Calculated properties

Crystal & Space group & Case & Functional & Remark & Result & measured \\
\hline
trigonal Li2HfN2 & P-3m1, trigonal & - & DFT-r2SCAN & - & atomic volume 10 A^3/atom & - \\
TlHo3(AsO4)4 & P-4m2 & - & r²SCAN+rVV10 & - & energy separation to the next conduction band at the CBM 2.80 eV; closest approach in energy of the top valence band to the next lower band around the VBM 0.00 eV; hole effective mass in the lightest direction 2.56 m0; hole effective mass in the heaviest direction 6.53 m0; splitting between the spin-up and spin-down valence band maxima 0.00 eV; separation ΔE between the top valence band and the next lower band at the hole band edge 0.22 eV & - \\
orthorhombic Hf2SnN4 & Imma, orthorhombic & - & DFT-r2SCAN & - & atomic volume 13 A^3/atom & - \\
cubic Cs3AsO3 & P2_13, cubic & - & r²SCAN+rVV10 & - & total magnetic moment per atom 0.0 μB/atom & - \\
cubic PtBiSb & P2_13, cubic & - & r²SCAN+rVV10 & - & total magnetic moment per atom 0.0 μB/atom & - \\
BaAg2GeS4 & I-42m & face: (0 0 1) & DFT-r2SCAN & - & minimum surface energy among terminations of the (001) plane 0.35 J m-2 & - \\
cubic Nb4Ge3 & I-43d, cubic & - & DFT-PBEsol & - & bulk modulus 179 GPa & - \\
BaThO3 & Pnma & - & r²SCAN+rVV10 & - & shear modulus μ 52 GPa; Young's modulus 137 GPa & - \\
triclinic Cs7SiAs7SeS14 & P1, triclinic & - & r²SCAN+rVV10 & - & atomic volume 32 A^3/atom & - \\
orthorhombic MnV3O7 & Pnma, orthorhombic & - & r²SCAN+U & - & total magnetic moment per atom 0.7 μB/atom & - \\
Hf8ON2 & C2/m & (111) surface & DFT-r2SCAN & - & work function 3.3 eV & - \\
tetragonal Ba2Sb(100) & I4/mmm, tetragonal & - & DFT-PBEsol & - & work function 2.5 eV & - \\
ScHf2NbC3N & Pmma & (210) surface & DFT-r2SCAN & - & work function 3.5 eV & - \\
NbPd & Pnma & - & DFT-r2SCAN & - & shear modulus μ 69 GPa; Young's modulus 184 GPa & - \\
monoclinic LiMgZnAlS4(001) & Pc, monoclinic & - & DFT-r2SCAN & - & surface energy per unit area 0.6 J m-2 & - \\
monoclinic BiTaO5 & Cc, monoclinic & - & DFT-r2SCAN & - & density ρ 8.75 g cm⁻³; energy above the convex hull of competing phases 164 meV/atom; E_coh 5.41 eV per atom & - \\
orthorhombic InTe & Cmcm, orthorhombic & - & r²SCAN+rVV10 & - & atomic volume 31 A^3/atom & InTe (Fm-3m): volume 29.22 Å³/atom (diffraction) \\
TaO & Pm-3m & - & DFT-r2SCAN & - & specific surface energy of the easiest face in its most favourable termination 0.69 J m-2; Φ (lowest-energy face, lowest-energy termination) 2.87 eV & - \\
Sr2NiWO6 & I4/m & - & DFT-r2SCAN & - & total magnetic moment per atom 0.0 μB/atom & - \\
IrSiTe & Pbca & - & r²SCAN+rVV10 & - & total magnetic moment per atom 0.0 μB/atom & - \\
Th3Te & Pbcm & - & DFT-PBEsol & - & density ρ 11.07 g cm⁻³; energy above the convex hull of competing phases 159 meV/atom; D(EF) 1.23 per eV per atom & - \\
tetragonal Rb4KAu2Br3 & P4/mmm, tetragonal & - & r²SCAN+rVV10 & - & bulk modulus 20 GPa & - \\
orthorhombic KTa3O8 & Cmcm, orthorhombic & - & r²SCAN+rVV10 & - & atomic volume 15 A^3/atom & - \\
Sr6YAl(BO3)6 & R-3 & - & DFT-r2SCAN & - & total magnetic moment per atom 0.0 μB/atom & - \\
hexagonal SmNb4S8 & P6_3/mmc, hexagonal & - & DFT-r2SCAN & 4f moments left out; the magnetic order is undecided & total magnetic moment per atom 0.0 μB/atom & - \\
triclinic Bi2Ti5O13 & P-1, triclinic & - & r²SCAN+rVV10 & - & ΔEf -2.9 eV per atom & - \\
trigonal CsBa4Sr2TiRu4O18 & P-3m1, trigonal & - & r²SCAN+rVV10 & - & density ρ 5.81 g cm⁻³; energy above the convex hull of competing phases 47 meV/atom; E_coh 5.55 eV per atom; D(EF) 0.10 per eV per atom & - \\
HgInAlSiAs4 & I-4 & - & DFT-HSE06 & - & atomic volume 25 A^3/atom & - \\
orthorhombic Ag2SnTe2S & Cmc2_1, orthorhombic & - & r²SCAN+rVV10 & - & energy separation to the next conduction band at the CBM 0.87 eV; closest approach in energy of the top valence band to the next lower band around the VBM 0.10 eV; hole effective mass in the lightest direction 0.88 m0; hole effective mass in the heaviest direction 1.50 m0; splitting between the spin-up and spin-down valence band maxima 0.00 eV; separation ΔE between the top valence band and the next lower band at the hole band edge 0.29 eV & - \\
tetragonal Hf4Ta4GeSi8As3SeS3 & P4mm, tetragonal & - & DFT-r2SCAN & - & elongation of the crystal's equilibrium form 1; flatness of the equilibrium crystal shape 3.82; surface area fraction of the dominant form on the equilibrium crystal shape 64 %; weighted surface energy of the Wulff shape 0.80 J m-2; formation energy at a particle size of 5 nm -0.643 eV per atom; sphericity (Wulff construction) 0.69 & - \\
orthorhombic InGa2AlO6 & Pna2_1, orthorhombic & - & DFT-r2SCAN & - & ΔEf -2.3 eV per atom & - \\
triclinic CH3NH3TlGe2Cl5F & P1, triclinic & - & r²SCAN+rVV10 & - & atomic volume 17 A^3/atom & - \\